Simulation summary

formula  symmetry  case  functional  remark  result  expt.
rocksalt scandium phosphide  Fm-3m  -  LDA+SOC  -  computed band gap 0.00 eV  band gap = 1.1 eV
Zr3TiN2  Pm  -2.4% biaxial strain in the (010) plane  DFT (PBEsol)  -  longest distance from Ti to its first shell of neighbours 2.104 Å; strain normal to the (010) plane 1.482 %  -
Cu1 S3 Ta1  Pnma  -2.25% uniaxial strain along [001]  optB88-vdW  -  computed smallest direct gap 0.434 eV  Cu1 S3 Ta1 (Pnma): optical gap = 1.0 eV (roughly, at an unstated temperature, by diffuse reflectance, on a powder)
Al3 As1 P2  Cc  -  optB86b-vdW  -  hole mass (harmonic mean over directions) 0.321 m_e  -
ordered W0.5Mo0.5S0.25Te1.75  Pm  -2% uniaxial strain along [100]  DFT-LDA  doubtful  hole mass (harmonic mean over directions) 3.161 m_e  -
O4 Ti1 V1  I-4m2  -  HSE06 hybrid DFT  -  net magnetic moment 0.17 μB/atom  -
ordered W0.75Mo0.25O3  I4mm  +1.2% biaxial strain in the (001) plane  DFT (PBEsol)  -  lattice constant a 7.615 Å; lattice constant c 7.802 Å; density 6.163 g/cm³; mean distance to the nearest neighbour 1.839 Å; shortest distance from Mo to its first shell of neighbours 1.742 Å; longest distance from Mo to its first shell of neighbours 1.912 Å  -
Co3 Pd3 Pt2  P4mm  -  WC  -  density of states within about 0.2 eV of the Fermi level 1.036 states/eV per atom; spin polarisation near the Fermi level -35.69 %; largest spin moment on one atom 1.944 μB  -
ordered Sc0.5Ga0.25Al0.25N  R3m  -  DFT (PBE)  -  computed smallest direct gap 1.457 eV  -
Fe1 Ni6 Pt1  P4/mmm  +1.5% uniaxial strain along [001]  EAM (force field)  -  energy relative to the unstrained cell 0.712 meV/atom; uniaxial stress, positive in tension 1.409 GPa  -
W4S3Se5  Cm  -1.5% uniaxial strain along [010]  DFT-LDA  -  computed smallest direct gap 1.191 eV  -
L12 TiPt3  -  -1.2% biaxial strain in the (001) plane  MS2  -  computed band gap 0.00 eV  -
ordered HgTe0.5S0.5  R-3m  -  DFT (PBE)  -  density of states within about 0.2 eV of the Fermi level 0.525 states/eV per atom; mean Fermi velocity 5.624 10⁵ m/s; shear modulus (Hill average) 13.12 GPa; Young's modulus (Hill average) 36.46 GPa; elastic constant C11 71.60 GPa; elastic constant C12 46.64 GPa  -
Fe2 Ni4 Pd1 Pt1  Pmmm  -1% biaxial strain in the (001) plane  PET-OMat-S (machine-learned potential)  -  volume 12.2 Å³/atom  -
PdIn  Pm-3m  at 10 GPa  DFT (PBEsol)  -  density of states within about 0.2 eV of the Fermi level 0.313 states/eV per atom; mean Fermi velocity 11.28 10⁵ m/s; melting point 1827 K  PdIn (CsCl type, Pm-3m) at ambient pressure: melting point = 1285 °C
Au1 Cd1 Sb1  P4/nmm  at 4 GPa  vdW-DF-cx  -  computed band gap 0.00 eV  -
Ge2 Pt1 Zn1  P-3m1  -  PET-OMAD-S (machine-learned potential)  -  lowest optical phonon at the zone centre (negative if imaginary) 53.55 cm⁻¹  -
CaSi  P63/mmc  -  DFT (PBE)  -  density 2.244 g/cm³; mean distance to the nearest neighbour 3.069 Å; lattice constant a 3.584 Å; lattice constant c 9.068 Å; shortest distance from Ca to another atom 3.069 Å  CaSi (orthorhombic, Cmcm): density = 2.39 g/cm³ (298 K)
Ag1 Ni1  R-3m  +1% biaxial strain in the (11-20) plane  DFT (PBEsol)  doubtful: it includes the strain energy of another functional's geometry  energy relative to the unstrained cell 10.20 meV/atom  -
Co6 Ta1 W1  P4/mmm  -2.4% uniaxial strain along [110]  DFT (PBEsol)  -  density of states within about 0.2 eV of the Fermi level 0.973 states/eV per atom; largest spin moment on one atom 0.000 μB  -
TaW  Cmmm  -4.5% uniaxial strain along [010]  r2SCAN meta-GGA  without LO-TO splitting  highest zone-center phonon frequency 196 cm-1  -
Sb2 Se1 Te2  -  isolated sheet, +3% biaxial strain in its plane  PBE+D3(BJ)  doubtful  ionization energy 5.08 eV  -
ordered Si0.5Sn0.5  Cm  +1.5% uniaxial strain along [010]  DFT-LDA  -  computed band gap 0.00 eV  -
ordered Ge0.875Si0.125  P3m1  -  PW91  doubtful: it includes the strain energy of another functional's geometry  formation energy 0.03 eV/atom  -